DFT results

NiPtOCl₂ (C2/c, No. 15)
functional: MACE-MPA-0 (machine-learned potential)
remark: doubtful: it relaxed to a cell whose proportions differ from the given one's by over 8%
average volume per atom: 21.4 Å³/atom

BaSr2MgTe4 (P2/m)
functional: MS-PBEl
average volume per atom: 37.5 Å³/atom

zirconium molybdate (P-3m1, No. 164)
functional: optB88-vdW
remark: doubtful: it relaxed to a cell whose proportions differ from the given one's by over 8%
average volume per atom: 14.8 Å³/atom
experiment: ZrMo2O8 (C2/c): volume 13.00 Å³/atom (diffraction)

V₂Ru₄ZnSi (P4/nmm, No. 129), (100) biaxial strain, ε = +3%
functional: DFT-PBEsol
average volume per atom: 13.3 Å³/atom